DFT results

Crystal & Space group & Case & Method & Remark & Result & measured \\
\hline
polar orthorhombic HfO2 & Pca2_1 & (100) surface plane, 7.8 Å thick layer & DFT (PBEsol) & doubtful: the cells may differ in a second way, such as a distortion that only some of them made, so their differences needn't come from the stated change & EA 3.1 eV & HfO2 (phase not stated): electron affinity 2.5 eV \\
Al2GeSiO7 & Cm & Fe substituting for Si, 1 in 4 & DFT (r2SCAN) & doubtful & substitution energy E_sub 6.5 eV & - \\
LiMnAsO4 & I-4 & (100) surface plane, 10.0 Å thick layer & DFT (PBE) & - & surface energy 0.5 J m⁻² & - \\
Sb2Se3 & Pnma & 2D form, number of layers: 3 & PBE+D3(BJ) & - & energy of cleavage 0.6 J m⁻² & - \\
YSc2In2N5 & R3m & - & PET-OMat-S (machine-learned potential) & - & modulus of rigidity (Hill average) 94.92 GPa; Hill-averaged Young's modulus 240.0 GPa; elastic stiffness constant C11 332.0 GPa; elastic stiffness constant C12 106.1 GPa; elastic stiffness constant C13 84.05 GPa; elastic stiffness constant C33 317.3 GPa & - \\
ordered GaP0.5As0.5 & P3m1 & (11-20) surface plane, 7.9 Å thick layer & DFT (PBEsol) & - & ionization energy 5.4 eV & - \\
Re2AlB2 & Cmmm & (110) surface plane, 11.7 Å thick layer & DFT (PBEsol) & - & surface energy 3.1 J m⁻² & - \\
ordered PbS0.5Se0.5 & R-3m & (11-20) surface plane, 4.2 Å thick layer & DFT (PBEsol) & - & average nearest-neighbour interatomic distance 2.724 Å; film thickness measured between the outermost atomic centers 1.995 Å; shortest interatomic distance d_min 2.693 Å & - \\
Ag2SbPS6 & Cm & - & DFT (PBEsol) & - & V/N 22 Å³ per atom & - \\
rhombohedral CrBr3 & - & - & DFT (PBE) & - & largest atomic spin magnetic moment 2.761 μB & ordered moment 2.83 μB (rhombohedral BiI3 type, for Cr, polarized neutron diffraction) \\
PdNiGeSi & Pmm2 & (110) surface plane, 4.6 Å thick layer & DFT (r2SCAN) & - & electron work function 4.7 eV & - \\
orthorhombic Cd2SnO4 & - & - & MACE-MPA-0 (machine-learned potential) & - & E_f -1.5 eV/atom & - \\
Y2PtPdBi2 & R3m & (11-20) surface, 9.4 Å film & PET-MAD-S 1.6 (machine-learned potential) & - & surface energy 1.1 J m⁻² & - \\
dhcp Al & P63/mmc & Pb substituting for Al (site 1 of 2), under +2% of biaxial strain in the (0001) plane, 1 in 36 & DFT (PBE) & doubtful: it includes the strain energy of another functional's geometry & substitution energy E_sub 1.5 eV & - \\
Sc3InAlN5 & Imm2 & - & hybrid DFT (HSE06) & - & calculated energy gap 2.0 eV & - \\
In2AlAs3 & Imm2 & (010) surface plane, 6.3 Å thick layer & DFT (PBEsol) & - & ionization energy 5.0 eV & - \\